Task: estimate the r2SCAN meta-GGA result for trigonal LuYO₃ (P3m1, trigonal) ((0001)-plane biaxial strain: -1%) (remark: doubtful).
Answer: me* 0.80 m0

Q: What does PET-OMAD-S (machine-learned potential) give for rhombohedral Zn₃Be₂Se₂Te₃ (R3m, rhombohedral)?
A: The E_f is -0.5 eV atom⁻¹.

Q: What does PBE+D3(BJ) give for monoclinic ZrHfS₄ (P2/m, monoclinic) ((100)-plane biaxial strain: +2%)?
A: The a-axis lattice constant is 5.696 Å, the unit cell dimension b is 3.694 Å, the length of lattice vector c is 6.394 Å, the D_calc is 4.911 g/cm3, the average nearest-neighbor distance ⟨dNN⟩ is 2.557 Å and the shortest Hf–X distance (X in the first shell) is 2.553 Å.

Q: What does DFT (PBEsol) give for TiTaNb2 (Pmmm) (on the lattice of TiTaW2)?
A: The average nearest-neighbor distance ⟨dNN⟩ is 2.740 Å and the average nearest-neighbor distance at the 8-coordinate Nb site is 2.751 Å.

Task: estimate the DFT (PBEsol) result for trigonal tin(IV) nitride (P31c, trigonal).
Answer: E_f 0.2 eV atom⁻¹

Task: estimate the DFT (PBE) result for tetragonal WSO₆ (P4/mmm, tetragonal).
Answer: DOS at the Fermi level 0.633 states/eV per atom, Hill-averaged shear modulus GH 119.0 GPa, E_Hill 286.0 GPa, C11 466.9 GPa, C12 24.82 GPa and C13 6.29 GPa

Task: estimate the HSE06 hybrid DFT result for a sheet of MoS2 (-2% uniaxial strain along a shortest lattice vector).
Answer: E_vac − E_VBM 6.3 eV

Task: estimate the PBE+D3(BJ) result for trigonal SnSSe (P-3m1, trigonal) ((0001)-plane biaxial strain: +1.5%) (remark: without LO-TO splitting).
Answer: maximum zone-center phonon frequency (no LO-TO splitting) 310 cm⁻¹

Q: What does DFT (PBE) give for orthorhombic titanium orthosilicate (Cmmm, orthorhombic) ((010)-plane biaxial strain: +0.8%)?
A: The longest center-to-vertex distance in the O coordination polyhedron is 2.019 Å and the perpendicular strain ε⊥ along the (010) normal is -0.141 %.

Q: What does TASK give for orthorhombic TiZrSr₂O₆ (Amm2, orthorhombic)?
A: The computed direct band gap is 3.383 eV.

Q: What does DFT (PBEsol) give for Ti2W2Co5Ni (P4/mmm) (remark: doubtful: it includes the strain energy of another functional's geometry)?
A: The E_f is -0.1 eV atom⁻¹.

Q: What does MEAM (force field) give for wurtzite AlN (P63mc)?
A: The Hill-averaged shear modulus GH is 70.19 GPa, the E_Hill is 191.6 GPa, the energy relative to zinc blende is -29.97 meV/atom, the νH is 0.365, the empirical Vickers hardness estimate is 10.60 GPa and the polycrystalline P-wave velocity is 10.06 km/s.
In experiments on AlN (P63mc), the shear modulus is 137 GPa (ceramic, 298 K), the Young's modulus is 340 GPa (ceramic, 98% AlN), the Poisson's ratio is 0.25 (ceramic, hot-pressed), the Vickers hardness is 1225 kgf/mm² (298 K) and the longitudinal speed of sound is 10.45 km/s (ceramic, sintered, 4-6 um grains, 1-2% voids).

Task: estimate the DFT (PBE) result for tetragonal ZnCdS₂ (P-4m2, tetragonal).
Answer: static εr 10

Q: What does PBE+U give for rhombohedral Re₂CoBa₄O₁₂ (R-3m, rhombohedral)?
A: The a-axis lattice constant is 5.758 Å and the length of lattice vector c is 28.10 Å.
In experiments on it, a = 5.725, c = 27.77 Å (295 K, powder X-ray diffraction).

Task: estimate the rVV10 result for trigonal Re₃WSe₅Te₃ (P3m1, trigonal).
Answer: computed E_gap 0.0 eV

Task: estimate the PET-OMat-S (machine-learned potential) result for cubic GaAl₃P₄ (P-43m, cubic) (+1.5% uniaxial strain parallel to [001]).
Answer: average volume per atom 21 Å3/atom

Q: What does DFT (PBEsol) give for cubic Ti₃HfN₄ (Pm-3m, cubic)?
A: The electronic density of states near the Fermi level (within about 0.2 eV) is 0.409 states/eV per atom.

Task: estimate the DFT-LDA result for Ni6CSn2 (P-62m).
Answer: DOS at the Fermi level 0.303 states/eV per atom

Task: estimate the rev-vdW-DF2 result for alpha-Sn (Fd-3m).
Answer: average volume per atom 37 Å3/atom
In experiments on it, the volume is 34.19 Å³/atom (diffraction).

Task: estimate the DFT (PBE) result for HfTa2Nb2N5 (R3m) (remark: doubtful).
Answer: electronic density of states near the Fermi level (within about 0.2 eV) 0.449 states/eV per atom

Task: estimate the HSE06@PBE result for trigonal SnSi₇C₈ (P3m1, trigonal) (under +4.5% shear between [11-20] and [0001]).
Answer: computed E_gap 1.5 eV

Task: estimate the HSE06@PBE result for HfZrSe4 (Pc).
Answer: computed E_gap 1.6 eV

Task: estimate the MACE-MPA-0+D3(BJ) (machine-learned potential) result for Y2Ga2AlN5 (R-3m).
Answer: Hill-averaged shear modulus GH 84.68 GPa, E_Hill 222.2 GPa, C11 324.1 GPa, C12 140.2 GPa, C13 102.8 GPa and C33 441.6 GPa

Q: What does r2SCAN meta-GGA give for rhombohedral Mn₄CaO₈ (R-3m, rhombohedral) ((0001)-plane biaxial strain: +1%)?
A: The electronic density of states near the Fermi level (within about 0.4 eV) is 0.260 states/eV per atom, the near-EF spin polarization is -92.59 % and the maximum spin magnetic moment on a single atom is 2.451 μ_B.

Q: What does DFT (PBEsol) give for rutile magnesium fluoride (P4₂/mnm, tetragonal) ((001)-plane biaxial strain: -3.6%) (remark: without LO-TO splitting)?
A: The maximum zone-center phonon frequency (no LO-TO splitting) is 557 cm⁻¹.
When unstrained MgF2 (rutile, P42/mnm) is measured, the highest zone-centre phonon is 511.2 cm⁻¹ (single crystal, 300 K, Raman spectroscopy).

Task: estimate the SevenNet-0 (machine-learned potential) result for CaNaO2 (P4/mmm).
Answer: E_f -1.9 eV atom⁻¹

Q: What does SevenNet-0 (machine-learned potential) give for skutterudite iron triantimonide?
A: The average volume per atom is 24 Å3/atom.

Task: estimate the r2SCAN meta-GGA result for rhombohedral Zn₂RbBO₃Cl₂ (R32, rhombohedral).
Answer: E_f -2.1 eV atom⁻¹

Q: What does DFT (PBEsol) give for rhombohedral CdMgS₂ (R-3m, rhombohedral) ((0001)-plane biaxial strain: +0.75%) (remark: doubtful)?
A: The hole eff. mass (directional harmonic avg.) is 0.677 m0.

Q: What does PET-OMat-S (machine-learned potential) give for monoclinic Pd₂PtCoSi₄ (Pm, monoclinic)?
A: The bulk modulus K is 160 GPa.

Task: estimate the GFN1-xTB (tight binding) result for trigonal SnSi₄C₅ (P3m1, trigonal) ((0001)-plane biaxial strain: +1.6%).
Answer: wavenumber of the lowest-lying optical phonon at the Brillouin zone centre (negative if imaginary) 87.46 cm⁻¹

Task: estimate the SevenNet-0 (machine-learned potential) result for cubic W₃Mo (Fm-3m, cubic).
Answer: E_f 0.0 eV atom⁻¹